Computed values

## VNbO$_4$ (Cmmm)
SCAN results
remark: doubtful: it includes the strain energy of another functional's geometry
formation energy per atom: -2.84 eV/atom

## Janus SnSSe (P3m1), -1.5% biaxial strain in the (0001) plane
PET-MAD-S 1.6+D3(BJ) (machine-learned potential) results
cell volume per atom: 23.9 Å^3/atom

## zincblende carborundum
DFT-PBE results
formation energy per atom: -0.27 eV/atom
experiment: formation enthalpy -65.3 kJ/mol (cubic, beta, 298.15 K)

## vanadium(IV) sulfide (VS$_2$), ultrathin sheet
DFT-PBEsol results
magnetic moment: 0.24 Bohr magnetons per atom

## FeB-type titanium monosilicide, (001) in-plane biaxial strain of +3.6%
PET-OMat-S (machine-learned potential) results
cell volume per atom: 15.8 Å^3/atom

## TaCoNi$_8$Al$_2$ (P4/mmm)
DFT-PBE results
maximum spin magnetic moment on a single atom: 0.390 Bohr magnetons

## rocksalt zirconium(III) nitride (Fm$\bar{3}$m), +3% axial strain in the [001] direction
DFT-PBEsol results
cell volume per atom: 12.0 Å^3/atom
experiment: unstrained ZrN (Fm-3m): volume 11.99 Å³/atom (diffraction)

## half-Heusler VRuSb
PET-OMat-S+D3(BJ) (machine-learned potential) results
v$_L$ (polycrystal): 5.066 km s⁻¹
speed of sound (shear waves, polycrystal): 2.253 km s⁻¹
Debye temperature Θ$_D$ from the average sound velocity: 289.9 K

## ordered BaHf$_{0.75}$Zr$_{0.25}$S$_3$ (P$\bar{1}$), -2% axial strain in the [001] direction
DFT-PBEsol results
cell volume per atom: 23.7 Å^3/atom

## high quartz (silicon(IV) oxide)
DFT-PBE results
calculated minimum direct band gap: 5.698 eV
experiment: SiO2 (P42/mnm): optical gap 8.75 eV (single crystal, 290 K, optical absorption threshold)

## Bi$_2$OSe$_2$, ultrathin sheet
DFT-PBE results
mean in-plane stiffness (2D Young's modulus): 151.2 N/m

## FePtPdNi (Cmmm)
DFT-PBEsol results
near-Fermi-level density of states (DOS, window half-width ≈ 0.2 eV): 1.032 states/eV per atom
near-E$_F$ spin polarization: -52.79 %
maximum spin magnetic moment on a single atom: 3.076 Bohr magnetons

## Pt$_2$Si$_3$C$_3$Sn$_2$ (P3m1), in the unit cell of Ge$_2$Si$_3$C$_3$Sn$_2$
rVV10 results
near-Fermi-level density of states (DOS, window half-width ≈ 0.2 eV): 0.359 states/eV per atom

## YScGa$_2$N$_4$ (Cm)
HSEsol results
calculated electronic band gap: 2.26 eV

## ZrSi (Cmcm)
PET-MAD-S 1.6 (machine-learned potential) results
formation energy per atom: -0.55 eV/atom
experiment: ZrSi (phase not stated): formation enthalpy -35.3 kcal/mol, or -0.765 eV/atom (298 K)

## ordered MgSe$_{0.5}$S$_{0.5}$ (P$\bar{4}$m2)
PET-MAD-S 1.6+D3(BJ) (machine-learned potential) results
cell volume per atom: 24.1 Å^3/atom